First-principles data

| Formula | Symmetry | System | experiment | Theory | Remark | Result |
|---|---|---|---|---|---|---|
| beta-HgS | F-43m | - | HgS (cinnabar, P3121): bulk modulus = 19.4 GPa (diamond-anvil powder XRD) | revPBE | - | bulk modulus 45 GPa |
| AlO$_{7}$Si$_{2}$Y | C2/m, monoclinic | - | - | revTPSS | - | electron band mass 0.47 m_0 |
| As$_{2}$In$_{4}$PSb | I$\bar{4}$2m, tetragonal | - | - | r2SCAN | - | lowest zone-centre optic mode frequency (negative when imaginary) 51.78 cm⁻¹ |
| hexagonal TeZn | P6$_{3}$mc, hexagonal | +1% biaxial strain in the (0001) plane | unstrained TeZn (P63mc): volume = 27.59 Å³/atom (diffraction) | PBE | - | atomic volume 30.0 Å^3/atom |
| CsO$_{9}$W$_{3}$ | P6/mmm, hexagonal | -1% uniaxial strain along [0001] | - | PBEsol | - | mean ε$_{trans}$ 0.081 % |
| NbSSe | - | sheet | - | revPBE | - | N(E) within ~0.2 eV of E$_{F}$ 0.878 states/eV per atom |
| t-HfO$_{2}$ | - | +1.5% biaxial strain in the (001) plane | - | LDA | - | E(ε) − E(0) 9.019 meV per atom; average in-plane stress (tensile positive) 9.340 GPa |
| Al$_{3}$AsSb$_{2}$ | I$\bar{4}$m2, tetragonal | - | - | PBEsol | - | lowest zone-centre optic mode frequency (negative when imaginary) 58.90 cm⁻¹ |
| β-MgCl2 | P-3m1 | - | MgCl2 (R-3m): band gap = 9.2 eV | GW (G₀W₀@PBE) | - | calculated bandgap 8.22 eV |
| CdH$_{4}$MgO$_{4}$ | - | atomically thin sheet, +4% biaxial strain in its plane | - | r2SCAN | - | E$_{vac}$ − E$_{CBM}$ 1.39 eV |
| kalsilite (AlKO$_{4}$Si) | P6$_{3}$, hexagonal | -2% biaxial strain in the (0001) plane | unstrained AlKO4Si (kalsilite, P63): refractive index = 1.541 (at 589 nm), size of the birefringence = 0.005 (at 589 nm) | PBEsol | - | lowest zone-centre optic mode frequency (negative when imaginary) 64.66 cm⁻¹; direction-averaged optical dielectric constant 2.512; direction-averaged n(0) 1.585; birefringence Δn (n$_{e}$ − n$_{o}$) 0.003 |
| AlGaInN$_{3}$ | Cm, monoclinic | - | - | PBE0@PBE | - | calculated bandgap 2.90 eV |
| Cl$_{6}$CsKSn | F$\bar{4}$3m, cubic | -2.4% uniaxial strain along [001] | - | rev-vdW-DF2 | - | calculated minimum vertical band gap 1.973 eV |
| LiMg$_{2}$Pt | Fm$\bar{3}$m, cubic | - | - | PBEsol | without LO-TO splitting | maximum zone-center phonon frequency (no LO-TO splitting) 366 cm⁻¹ |
| ordered Ge$_{0.125}$Si$_{0.875}$ | I$\bar{4}$2m, tetragonal | - | - | PET-MAD-S 1.6 (machine-learned potential) | - | atomic volume 20.5 Å^3/atom |
| TiAu | Pm-3m | on the lattice of TiFe | - | PBEsol | - | calculated bandgap 0.00 eV |